Computed values

2H β-GaSe, at 2 GPa; PBEsol+D3(BJ); cell volume per atom 22.2 Å3/atom [measured: GaSe (P63/mmc) at ambient pressure: volume = 24.13 Å³/atom (diffraction)]
K₂PtF₄ [P4/mmm, no. 123]; r²SCAN (remark: doubtful); harmonic mean of the directional hole effective masses 0.908 mₑ
Si₆CGe₅ [C2, no. 5]; GGA-PBEsol; cell volume per atom 18.9 Å3/atom
MgCdO₂ [R3m, no. 160]; PBEsol+D3(BJ); softest optical mode frequency at q = 0 (negative if unstable) 77.98 cm-1
Ta₂Ni₃Ir [R3̄m, no. 166]; vdW-DF-C09; E_f -0.36 eV atom⁻¹
Sr2MnO3 [Immm]; GGA-PBEsol; speed of sound (longitudinal, polycrystalline) 5.907 km s⁻¹; transverse elastic wave velocity in the polycrystal 3.486 km s⁻¹; Debye temperature ΘD from the average sound velocity 474.7 K
B2 InLa; r²SCAN; D(E) averaged from about 0.2 eV below to about 0.2 eV above EF 0.468 states/eV per atom; mean Fermi speed 4.165 10⁵ m/s; direction-averaged Drude plasma frequency 3.178 eV; direction-averaged ρλ 32.62 10⁻¹⁶ Ω m²
Hf4N [Pm-3m], -0.75% uniaxial strain along [001]; r²SCAN (remark: without LO-TO splitting); ω_max(Γ) 496 cm-1
wurtzite BSb; r²SCAN; cell volume per atom 18.0 Å3/atom
KBaBO₃ [C2/m, no. 12]; GGA-PBEsol; conduction-band effective mass 0.59 mₑ
La₅YAu₄In₂ [I4mm, no. 107]; HSEsol (remark: doubtful: the average over energy may be far from the value at the Fermi level itself, and can even change the other way); D(E) averaged from about 0.4 eV below to about 0.4 eV above EF 0.645 states/eV per atom
SrAgZnGa [R3m]; MACE-MPA-0 (machine-learned potential); single-crystal elastic constant C44 15.73 GPa; ν_VRH 0.286; speed of sound (longitudinal, polycrystalline) 3.415 km s⁻¹; transverse elastic wave velocity in the polycrystal 1.871 km s⁻¹; Debye temperature ΘD from the average sound velocity 213.5 K